Calculated properties

When Mg₃MnTe₄ [P4̄m2, No. 115] is calculated with r2SCAN+rVV10, the bulk modulus B is 40 GPa.

When Ge₃Pd₂Sm₃ [Cmcm, No. 63] is calculated with DFT (r2SCAN), the bulk modulus B is 87 GPa.

We ran r2SCAN+rVV10 on Ba₂InO₄ [I4/mmm, No. 139] and found that its bulk modulus B is 102 GPa.

We ran r2SCAN+rVV10 on CuMg24Zn7Te32 [P-42m] and found that its bulk modulus B is 41 GPa.

We ran DFT (r2SCAN) on AlLa₂S [Cmcm, No. 63] and found that its bulk modulus B is 56 GPa.

When rock-salt ScS [Fm-3m] is calculated with DFT (r2SCAN), the bulk modulus B is 107 GPa.

When PS₃Sc₄ [Pm3̄m, No. 221] is calculated with DFT (r2SCAN), the bulk modulus B is 107 GPa.

When ScPt8 [I4/mmm] is calculated with r2SCAN+rVV10, the bulk modulus B is 258 GPa.

We ran DFT (r2SCAN) on Fe₃NbNi₁₂ [Im3̄m, No. 229] and found that its bulk modulus B is 215 GPa.

When Co₅Ga₂Mn [R3̄m, No. 166] is calculated with DFT (r2SCAN), the bulk modulus B is 193 GPa.

We ran DFT (r2SCAN) on OsPt15B16 [Cm] and found that its bulk modulus B is 202 GPa.

When F₄₈Pb₇Rb₂₄Sn [P1̄, No. 2] is calculated with DFT (r2SCAN), the bulk modulus B is 24 GPa.

When Sr2LaPt [P4/nmm] is calculated with DFT (r2SCAN), the bulk modulus B is 25 GPa.

We ran r2SCAN+rVV10 on Ba₃Hf₂O₇ [I4/mmm, No. 139] and found that its bulk modulus B is 140 GPa.

We ran r2SCAN+rVV10 on Ba₃Hf₂Se₇ [I4/mmm, No. 139] and found that its bulk modulus B is 59 GPa.

When AlSiS [R-3m] is calculated with r2SCAN+rVV10, the bulk modulus B is 43 GPa.

We ran DFT (r2SCAN) on barium disulfide (BaS₂) [C2/c, No. 15] and found that its bulk modulus B is 38 GPa.

When Co₃O₁₀Sr₄ [P2₁/c, No. 14] is calculated with DFT (r2SCAN), the bulk modulus B is 115 GPa.

We ran DFT (r2SCAN) on stannite Cu2ZnSiTe4 [I-42m] and found that its bulk modulus B is 57 GPa.

When NNb₃Zn₃ [Fd3̄m, No. 227] is calculated with DFT (r2SCAN), the bulk modulus B is 185 GPa.

When AuMgZn₂ [Cmcm, No. 63] is calculated with DFT (r2SCAN), the bulk modulus B is 85 GPa.

We ran DFT (r2SCAN) on Al₄Er₂Ge₂Rh [I4/mmm, No. 139] and found that its bulk modulus B is 101 GPa.

We ran r2SCAN+rVV10 on MgO₄Te [P2/c, No. 13] and found that its bulk modulus B is 146 GPa.

When AsPd₄Sn [Pnma, No. 62] is calculated with DFT (r2SCAN), the bulk modulus B is 145 GPa.

We ran r2SCAN+rVV10 on Bi₄GeS₇ [P3̄m1, No. 164] and found that its bulk modulus B is 38 GPa.

We ran DFT (r2SCAN) on InN₃Zr₄ [P6₃/mmc, No. 194] and found that its bulk modulus B is 184 GPa.

When N₄ScZr₄ [I4/m, No. 87] is calculated with DFT (r2SCAN), the bulk modulus B is 204 GPa.

Measurements on Nb2AlC (P63/mmc) find a bulk modulus of 208 GPa (powder, synchrotron X-ray diffraction in diamond-anvil cell). We ran DFT (r2SCAN) on Nb2AlC MAX phase [P63/mmc] and found that its bulk modulus B is 185 GPa.

We ran DFT (r2SCAN) on C₄TiV₅ [C2/m, No. 12] and found that its bulk modulus B is 232 GPa.

We ran DFT (r2SCAN) on Ca₂RuSi₂ [C2/m, No. 12] and found that its bulk modulus B is 65 GPa.

We ran r2SCAN+rVV10 on AgK₃Se₈Sn₃ [P4/nbm, No. 125] and found that its bulk modulus B is 22 GPa.

We ran DFT-PBEsol on PbSe2 [I4/mcm] and found that its bulk modulus B is 54 GPa.